Calculated properties

HfS2 (R-3m), +1% uniaxial strain along [0001]
functional: GW (G0W0@r2SCAN)
remark: doubtful: the step to a band edge, which was taken from another method's bands, may not hold here
computed energy gap: 2.23 eV
measured: unstrained HfS2 (P-3m1): band gap 1.96 eV

monoclinic CaO2 (C2/c, monoclinic), -4.5% (001) biaxial strain
functional: PBEsol
computed energy gap: 2.93 eV

monoclinic Li2PtO3 (C2/m, monoclinic)
functional: LDA
computed energy gap: 1.91 eV
measured: band gap 2.3 eV (UV-visible reflectance)

tetragonal TaPt8 (I4/mmm, tetragonal), +1.6% [100] uniaxial strain
functional: r2SCAN+D3(BJ)-ATM
computed energy gap: 0.00 eV

Fr2CuAgTiTe4 (C222)
functional: HISS+SOC
computed energy gap: 1.85 eV

wurtzite GaN (P63mc, hexagonal)
functional: LDA
computed energy gap: 1.94 eV
measured: band gap 3.44 eV (direct)

rhombohedral Ti2Pt2GeSi (R3m, rhombohedral), -0.75% [0001] uniaxial strain
functional: GW (G0W0@r2SCAN)
computed energy gap: 1.32 eV

tetragonal Hf3RuIn2 (P4/mmm, tetragonal)
functional: TM
computed energy gap: 0.00 eV

CaHgZn2Te4 (I-4)
functional: DD-r2SCANH
computed energy gap: 1.71 eV

hexagonal Ti3Co2Ir3 (P-62m, hexagonal)
functional: optB88-vdW
computed energy gap: 0.00 eV

monoclinic InGaAl2P2Sb2 (P2, monoclinic), +2.4% biaxial strain in (001), no Poisson relaxation
functional: M06
computed energy gap: 1.17 eV

tetragonal Ti3Pt4 (I4/mmm, tetragonal), -1.6% [100] uniaxial strain
functional: HSE06
computed energy gap: 0.00 eV

rhombohedral Al5As4Sb (R3m, rhombohedral)
functional: revTPSS
computed energy gap: 0.59 eV

tetragonal Ti3MoAl2 (P4/mmm, tetragonal)
functional: LDA
computed energy gap: 0.00 eV

PdAuZn (Cm), -1.5% biaxial strain in the (001) plane
functional: HSE06
computed energy gap: 0.00 eV

SnSTe (I212121)
functional: HSE06
computed energy gap: 1.93 eV